Computed values

Be2CdZnTe3Se (space group Cm), (010) surface, 6.2 Å film by PET-MAD-S 1.6 (machine-learned potential) => surface energy 0.39 J/m²
Hf3SnZr4S16 (space group No. 12) by PET-MAD-S 1.6+D3(BJ) (machine-learned potential) => volume 22.7 Å³ per atom
B1 NaH by GGA-PBE => computed band gap 3.76 eV
PaSO(110) (space group No. 216), film thickness 6.3 Å by MACE-MPA-0 (machine-learned potential) => surface energy 0.03 J/m²
GaAs(110), film thickness 10.0 Å by PBEsol+D3(BJ) => ionization energy 4.93 eV; vs experimental value: ionisation energy 5.47 eV (single crystal, (110) face, cleaved surface, photoelectric yield spectra)
ZnGeN2 (space group No. 160), neutral oxygen interstitial (O_i), biaxially strained by -0.8% in the (0001) plane (ordered-cell indices), supercell of 28 atoms, chemical potentials of the pure elements by GGA-PBEsol => formation energy 1.08 eV
LiBr, (001)-oriented slab, ~14 Å thick, outermost Li replaced by Ag by GGA-PBEsol => electron affinity 3.92 eV
α-Si3N4 by GGA-PBE (remark: doubtful: it includes the strain energy of another functional's geometry) => formation energy -1.10 eV per atom; vs experimental value: formation enthalpy -828.7 kJ/mol (powder, 298.15 K, fluorine combustion calorimetry)